rev-vdW-DF2 gives orthorhombic MgGeO2 (space group Cmc21) (-0.75% axial strain in the [010] direction) a computed band-gap energy of 1.82 eV. PBEsol+D3(BJ) gives trigonal InB2N2Sb (space group P3m1) (at a pressure of 3 GPa) a computed band-gap energy of 0.00 eV. HSE06 predicts that a sheet of ZrSe2 (on the lattice of SnSe2) has a computed band-gap energy of 1.43 eV. r²SCAN+D3(BJ) predicts that rhombohedral Mg2SnGeO6 (space group R3) (at a pressure of 2 GPa) has a computed band-gap energy of 3.99 eV. HSE06@PBE gives orthorhombic Ga5AlAs6 (space group C222) (ε_biax = +1% in the (001) plane) a computed band-gap energy of 0.87 eV. PBE predicts that monoclinic BaSrGa4Te8 (space group C2) (uniaxial strain ∥ [001]: +1.5%, transverse dimensions constant) has a computed band-gap energy of 0.30 eV. MS2 gives monoclinic Mg2GeTiO6 (space group Cc) a computed band-gap energy of 4.04 eV. rev-vdW-DF2 gives orthorhombic ordered Zr0.5Ti0.5O2 (space group Cmmm) a computed band-gap energy of 2.00 eV. Measurements on Zr0.5Ti0.5O2 (alloy, Pbcn) find a band gap of 3.65 eV (diffuse reflectance at room temperature). HSE06@PBE gives monoclinic As2Sb2SeTe5 (space group Pm) a computed band-gap energy of 0.63 eV. PBE gives trigonal MgCd2ZnS4 (space group P3m1) a computed band-gap energy of 1.52 eV. vdW-DF-C09 gives MgZnS2 (space group R-3m) a computed band-gap energy of 1.25 eV. GW (G0W0@PBE) predicts that trigonal BeZnO2 (space group P3m1) (uniaxial strain ∥ [1-100]: -1.5%, transverse dimensions constant) has a computed band-gap energy of 4.03 eV.